DFT results

## CdHg₂ZnS₄ (#1)
HSE06 results
formation energy per atom: -0.5 eV atom⁻¹

## InGaAl₄Se₆ (#8), shear strain of +2.25% between the [010] and [001] directions
BLYP+D3 results
theoretical minimum direct band gap: 1.949 eV

## TiAu4 (I4/m), +3% uniaxial strain along [110]
PBEsol results
atomic volume: 17 Å³/atom

## ZnGeF6 (P-31c)
LDA results
remark: doubtful: it includes the strain energy of another functional's geometry
formation energy per atom: -2.7 eV atom⁻¹

## FeCo₄AgGa₂ (#123)
PBEsol+DMFT results
largest long-lived d-shell local moment in the paramagnetic state: 2.471 μB
largest equal-time local magnetic moment of any d shell: 2.707 μB

## Pb2CrWO6 (Fm-3m), +1.6% uniaxial strain along [110]
PBEsol results
atomic volume: 12 Å³/atom

## RuI₃ (#12)
optB86b-vdW results
total magnetic moment per atom: 0.2 μB/atom

## Ba₂LaSbO₆ (#148)
LDA results
electron effective mass m*: 0.63 m_0

## VSnTeS₂Se (#8), same cell size and shape as NbSnTeS₂Se
r2SCAN results
total magnetic moment per atom: 0.2 μB/atom

## C₈H₄N₂ (#14), P = 3 GPa
GW (G0W0 from r2SCAN) results
theoretical bandgap: 5.1 eV

## SiS2 (P6322)
optB86b-vdW results
atomic volume: 28 Å³/atom
lab value: SiS2 (I-42d): volume = 21.34 Å³/atom (diffraction)

## Te2Se (R3m), -2.4% biaxial strain in the (0001) plane
HSE06+D3 results
theoretical bandgap: 0.9 eV

## CsAg₂TlSe₂ (#164)
r2SCAN results
lowest optical-branch frequency at the BZ center (negative for an imaginary mode): 39.60 1/cm

## Ti₄Ni₄GeSi₃ (#6), uniaxially strained by -1% along [100]
PBEsol results
d_max from Ti to its first coordination shell: 3.204 Å
⟨ε_⊥⟩: 0.277 %

## V₄Cd₅O₁₂ (#15), same cell size and shape as V₄Mn₅O₁₂
HSE06 results
total magnetic moment per atom: 0.3 μB/atom

## WPd₃Cu₂ (#123), (001) in-plane biaxial strain of +1%
EAM (force field) results
E(ε) − E(0): 0.860 meV per atom
mean biaxial stress (tension positive): 0.897 GPa